r2SCAN+rVV10 predicts that AlGe5Bi2 (space group P1) has a V/N of 24.7 A^3/atom. DFT-r2SCAN predicts that Al2 Fe1 Pd1 (space group P4/mmm, #123) has a V/N of 13.0 A^3/atom. r2SCAN+rVV10 predicts that ScGa2CrSe6 (space group Pmn21) has a V/N of 24.5 A^3/atom. r2SCAN+U+rVV10 gives Bi1 Ni3 O6 (space group P2_12_12_1, #19) a V/N of 10.4 A^3/atom. DFT-r2SCAN predicts that elemental iron (Fe) (space group P6_3/mmc, #194) has a V/N of 12.2 A^3/atom. In the lab, Fe (Im-3m) shows a volume of 11.78 Å³/atom (298 K, diffraction). DFT-r2SCAN gives Al6 Co1 Fe3 (space group P4/mmm, #123) a V/N of 12.4 A^3/atom. DFT-HSE06 gives CaCu3O4 (space group Pm-3n) a V/N of 10.8 A^3/atom. r2SCAN+rVV10 gives O5 Si1 Te1 (space group P2_12_12_1, #19) a V/N of 13.1 A^3/atom.